First-principles data

In experiments on Zr2CSn (P63/mmc), a = 3.358 Å (powder).
Task: estimate the PBE result for Zr2CSn MAX phase (P63/mmc, hexagonal).
Answer: length of lattice vector a 3.377 Å and cell parameter along the c axis 14.70 Å

Q: What does PBEsol give for the (100) facet of Ga2AlAs2Sb (Pmn21, orthorhombic) (slab thickness = 6.2 Å)?
A: The surface formation energy is 0.7 J/m².

Q: What does PBE give for the (010) surface of SnGeSi (Cm) (6.3 Å film, hydrogen-capped)?
A: The conduction band minimum below the vacuum level is 3.4 eV.

Q: What does PBEsol give for silver on the platinum site (next to 12 Pt) in Pt7Au (Fm-3m, cubic) (1 in every 28 substituted)?
A: The length of lattice vector a is 7.880 Å, the mean dopant-site bond length (CN = 12) is 2.795 Å and the relative change in mean atomic volume is 0.273 %.

As measured, bulk PbO (P4/nmm) has a smallest direct gap of 2.84 eV (300 K, optical absorption).
Task: estimate the LDA result for a sheet of beta-PbO (Pbcm) (1 layer).
Answer: computed Eg^dir 2.837 eV

Task: estimate the PBE result for a free-standing 2D crystal of platinum disulphide (P-3m1, trigonal) (1-layer slab) (remark: doubtful: it includes the strain energy of another functional's geometry).
Answer: cleavage energy -0.1 J/m²

Q: What does rev-vdW-DF2 give for a neutral tungsten vacancy (next to 8 W) in Nb2W3 (I4/mmm, tetragonal) (25-site supercell, μ_W at the W-rich limit) (remark: doubtful: it includes the strain energy of another functional's geometry)?
A: The defect formation enthalpy ΔHf is 4.7 eV.

Q: What does PBE+D3(BJ) give for ordered BiSbSe1.5Te1.5 (Pm, monoclinic)?
A: The length of lattice vector a is 7.219 Å, the b is 4.207 Å, the cell parameter along the c axis is 10.06 Å, the calculated density is 7.125 g/cm^3, the average nearest-neighbor distance is 2.914 Å and the lattice angle β of the conventional cell is 102.3 deg.

When BiI3 (6-layer polytype, R-3) is measured, the band gap is 2.8 eV (film, 1 layer, scanning tunnelling spectroscopy).
Q: What does HSE06@PBE give for a sheet of rhombohedral BiI3 (R-3) (2 layers)?
A: The computed bandgap is 3.1 eV.

Q: What does SevenNet-l3i5 (machine-learned potential) give for In3AlGa2Zn3O12 (Cm)?
A: The ΔEf is -1.8 eV per atom.

Task: estimate the r2SCAN result for the (11-20) facet of ordered NiP0.5As0.5 (P-6m2, hexagonal) (slab thickness = 8.7 Å) (remark: doubtful: it includes the strain energy of another functional's geometry).
Answer: surface formation energy 1.1 J/m²

Task: estimate the r2SCAN result for CaV2O6 (C2/m).
Answer: computed bandgap 3.0 eV

Task: estimate the PBE+D3(BJ) result for ordered W0.5Mo0.5Te2 (Pmn21, orthorhombic).
Answer: length of lattice vector a 3.485 Å, b 6.295 Å, cell parameter along the c axis 13.40 Å, calculated density 8.923 g/cm^3, average nearest-neighbor distance 2.737 Å and avg. interlayer spacing 6.702 Å

Task: estimate the PBEsol result for TiSiC2 (P63mc).
Answer: volume per atom 12 Å³ per atom

Q: What does PBE give for the (010) facet of ordered Sc0.8Al0.2N (Immm, orthorhombic) (slab thickness = 4.4 Å) (remark: doubtful: it includes the strain energy of another functional's geometry)?
A: The surface formation energy is 1.0 J/m².

Task: estimate the PET-MAD-S 1.6 (machine-learned potential) result for tantalum on the hafnium site in WHfSTe3 (P3m1, trigonal) (1 in every 4 substituted) (remark: doubtful: it includes the strain energy of another functional's geometry).
Answer: substitutional energy 1.4 eV

Q: What does PBE give for the (11-20) facet of BaTaSbO6 (P312, trigonal) (slab thickness = 10.7 Å) (remark: doubtful: it includes the strain energy of another functional's geometry)?
A: The surface formation energy is 0.9 J/m².

Q: What does PBE give for phosphorus on the sulfur site in ordered CdSe0.75S0.25 (P-43m, cubic) (1 in every 4 substituted)?
A: The computed max. energy gap near EF is 0.524 eV and the computed occupied-unoccupied gap is 0.000 eV.

Q: What does PET-OMat-S (machine-learned potential) give for Hf2ZrWO8 (P-4m2, tetragonal)?
A: The B0 is 186 GPa.

Task: estimate the r2SCAN result for Ge substituting for Ga in GaP (R-3m) (1 in 26).
Answer: length of lattice vector a 3.834 Å, cell parameter along the c axis 19.18 Å, mean dopant-site bond length (CN = 4) 2.405 Å and relative change in mean atomic volume -0.059 %

Task: estimate the PW91 result for ZrHf3O8 (Pmm2).
Answer: computed bandgap 4.7 eV

Q: What does PBEsol give for a neutral O vacancy (next to 2 Sn) in Ba2ZrSnO6 (P4/mmm) (30-atom cell, from the pure elements)?
A: The defect formation enthalpy ΔHf is 4.5 eV.

Task: estimate the PBEsol result for the (100) facet of ordered InP0.8Sb0.2 (I-4m2, tetragonal) (slab thickness = 4.3 Å).
Answer: valence band maximum below the vacuum level 4.7 eV

Task: estimate the PBEsol result for the (100) facet of manganese aluminium boride MAB phase (slab thickness = 8.6 Å).
Answer: work function φ 4.6 eV

In the lab, TaC (Fm-3m) shows a work function of 3.8 eV.
Q: What does LDA give for the (110) facet of rock-salt tantalum(IV) carbide (slab thickness = 12.6 Å)?
A: The work function φ is 4.1 eV.

Q: What does r2SCAN give for ZrTiN (Pmn21, orthorhombic)?
A: The density of states within about 0.2 eV of the Fermi energy is 0.457 states/eV per atom.

Q: What does PBEsol give for vanadium on the silicon site (next to 3 N and 1 O) in BaSi6N8O (Cm, monoclinic) (1 in every 12 substituted) (remark: doubtful: it relaxed to a cell whose proportions differ from the given one's by over 8%)?
A: The substitutional energy is 2.3 eV.

When LiTaO3 (R3c) is measured, the band gap is 4.6 eV.
Task: estimate the HSE06@PBE result for ferroelectric LiTaO3 (R3c).
Answer: computed max. energy gap near EF 5.780 eV and computed occupied-unoccupied gap 5.780 eV

Q: What does PBEsol give for the (10-10) facet of 2H-Si0.5Ge0.5 (16.9-Å-thick slab passivated with hydrogen)?
A: The valence band maximum below the vacuum level is 4.3 eV.

Task: estimate the LDA result for a neutral P interstitial in Ga4AsPSb2 (Pm) (32-atom cell).
Answer: total spin moment per cell 0.981 μB and largest atomic spin magnetic moment 0.384 μB

Task: estimate the EAM (force field) result for MoW5 (Cmmm).
Answer: volume per atom 16 Å³ per atom

Q: What does r2SCAN give for a neutral P-on-As antisite (site 3 of 5) in Ga7PAs5Sb (Cm) (42-atom cell)?
A: The mean radial displacement of the defect's first coordination shell (positive outward) is -0.065 Å and the max. displacement of host atoms is 0.074 Å.